In the lab, ZrSe3 (ZrSe3 type, P21/m) shows an optical gap of 1.25 eV.
Task: estimate the GFN1-xTB (tight binding) result for ZrSe3 [No. 63] (remark: doubtful: the gap is so narrow that the bands may be crossed or inverted).
Answer: calculated band gap 0.05 eV

Task: estimate the hybrid DFT (HSE06) result for Ti3Pd4 [No. 139].
Answer: calculated band gap 0.00 eV

Q: What does DFT (PBEsol) give for Sc3GeN [No. 221] (6 GPa)?
A: The calculated band gap is 0.00 eV.

Q: What does hybrid DFT (HSE06) give for Gd3Se2F4 [No. 139]?
A: The net moment is 2.40 μB/atom.

Measurements on unstrained YTaO4 (C2/c) find an optical gap of 5.0 eV (single crystal, absorption edge from Tauc plots of polarized transmittance).
Q: What does DFT (r2SCAN) give for M'-type YTaO4 (applied [100]–[010] shear of +3.6%)?
A: The calculated smallest direct gap is 4.934 eV.

Task: estimate the DFT (PBEsol) result for La5Pb2O12 [No. 12].
Answer: volume 16.1 Å³/atom

Task: estimate the DFT (r2SCAN) result for Sr2Os4GeP3 [No. 38].
Answer: lattice constant a 5.852 Å, lattice constant b 5.851 Å, lattice constant c 10.79 Å, density 9.900 g/cm³, mean distance to the nearest neighbour 2.524 Å and shortest distance from Os to its first shell of neighbours 2.319 Å

Q: What does PET-OMAD-S (machine-learned potential) give for Ba2Ag3Se2Te2 [No. 139]?
A: The energy of formation is -0.69 eV/atom.

Task: estimate the TPSS result for Ba2LuTaO6 [P4/mmm].
Answer: calculated smallest direct gap 0.431 eV

Q: What does DFT (r2SCAN) give for Cd2Al [Immm]?
A: The volume is 20.4 Å³/atom.

Task: estimate the PET-MAD-S 1.6 (machine-learned potential) result for Al2SnN [No. 194] (remark: doubtful: it relaxed to a cell whose proportions differ from the given one's by over 8%).
Answer: shear modulus (Hill average) 33.60 GPa, Young's modulus (Hill average) 90.82 GPa, elastic constant C11 184.3 GPa, elastic constant C12 84.24 GPa, elastic constant C13 77.75 GPa and elastic constant C33 108.2 GPa

Q: What does PBEsol+DMFT give for FeCo2Ge [No. 123] ((001) biaxial strain, ε∥ = +1.6%, ε⊥ = 0)?
A: The largest lasting moment of a d shell in the paramagnet is 2.507 μB and the largest instantaneous moment of a d shell is 2.716 μB.

Task: estimate the DFT (r2SCAN) result for Cs2SnF4I2 [No. 139].
Answer: mean electron mass 0.50 m_e

Q: What does vdW-DF3-opt2 give for ZnHf4In5 [No. 123]?
A: The energy of formation is -0.09 eV/atom.

Q: What does DFT (r2SCAN) give for Pd5Ag2As [No. 139] (-0.75% isotropic strain within the (110) plane)?
A: The volume is 15.6 Å³/atom.

Task: estimate the DFT (r2SCAN) result for Zr4AsSe5 [No. 12] (-1.2% isotropic strain within the (001) plane).
Answer: lattice constant a 16.38 Å, lattice constant b 3.770 Å, lattice constant c 7.747 Å, density 5.916 g/cm³, mean distance to the nearest neighbour 2.668 Å and shortest distance from Zr to its first shell of neighbours 2.651 Å

Task: estimate the HSEsol result for HfSn2S4Se2 [No. 164].
Answer: onset of strong absorption (10 per μm) 2.676 eV, reflectance at 589 nm 27.20 %, refractive index at 589 nm 3.178, extinction coefficient at 589 nm 0.084, refractive index at 193 nm 2.691 and extinction coefficient at 193 nm 2.058

Q: What does DFT (PBEsol) give for Cu4As6N12O [I-43m] (at 9 GPa)?
A: The volume is 12.0 Å³/atom.

Q: What does DFT (r2SCAN) give for Au4Hf2Se5S [No. 6] (remark: doubtful: the gap is so narrow that the bands may be crossed or inverted)?
A: The calculated smallest direct gap is 0.240 eV.

Q: What does hybrid DFT (HSE06) give for Po [No. 154] (remark: doubtful)?
A: The calculated smallest direct gap is 0.697 eV.

Q: What does DFT (r2SCAN) give for ScPt2Cd [No. 123] (5 GPa)?
A: The lattice constant a is 3.390 Å, the lattice constant c is 5.873 Å, the density is 13.47 g/cm³, the mean distance to the nearest neighbour is 2.806 Å, the shortest distance from Pt to its first shell of neighbours is 2.800 Å and the longest distance from Pt to its first shell of neighbours is 2.976 Å.

Q: What does hybrid DFT (HSE06) give for CsRbAgAs [No. 11]?
A: The volume is 35.8 Å³/atom.

Q: What does DFT (PBEsol) give for hexagonal close-packed Ni (remark: doubtful)?
A: The mean Fermi velocity is 1.919 10⁵ m/s.

Q: What does DD-r2SCANH give for SiCl3 [R-3]?
A: The calculated smallest direct gap is 8.731 eV.